Within r2SCAN, MnP-type iron monophosphide is found to have a largest atomic moment of 1.17 μB, a magnetisation of 0.00 T, a size of the spin polarisation at Fermi level of 0.00 % and a lead of parallel spins over the best other order of -74 meV per magnetic atom. Experimentally, FeP (Pnma) has an ordered moment of 0.37 μB (MnP-type orthorhombic, helimagnetic, for Fe, neutron diffraction).

LiAlO2 (lithium aluminate) (I-42d, No. 122) was studied in r2SCANh, where its calculated band gap equals 6.86 eV.

CuS2 (copper disulfide) (Pnma, No. 62) was studied in the RPA on formation and cohesion (on r2SCAN's orbitals), where its formation energy by the RPA equals -0.12 eV per atom and its cohesive energy by the RPA equals 3.03 eV per atom.

Within the RPA on formation and cohesion (on r2SCAN's orbitals), W6Ge (P4/nmm, No. 129) is found to have a formation energy by the RPA of 0.05 eV per atom and a cohesive energy by the RPA of 7.73 eV per atom.

Within r2SCAN+rVV10, Zn9Be2Mn2As2Te10 (P3m1) is found to have a density of 5.56 g/cm³, an energy above competing phases of 47 meV/atom and a cohesive energy of 2.89 eV/atom.

Within r2SCAN, Cs2Sn2Se3 (P213) is found to have a net moment of 0.00 μB per atom.

Ni2NbHf (R3m, No. 160) was studied in r2SCAN, where its volume equals 14.6 Å³ per atom.

The (0 1 1) surface of YNdCa2Li2F12 (P1, No. 1) was studied in r2SCAN, where its surface energy equals 0.76 J/m².

Cs4K4CrO5(N3)3F (P1) was studied in HSE06, where its calculated least direct gap equals 1.55 eV and its calculated band gap with spin-orbit coupling equals 1.55 eV.

Within diffusion Monte Carlo on cohesion (with LDA's fixed nodes), YAP (yttrium orthoaluminate) is found to have a cohesive energy by diffusion Monte Carlo of 6.97 eV per atom.

Within r2SCAN, Sc4N (P-3m1, No. 164) is found to have an energy of formation of -0.83 eV per atom.

CaAl2S4 (calcium thioaluminate) (P2/c, No. 13) was studied in r2SCAN, where its energy of formation equals -1.57 eV per atom.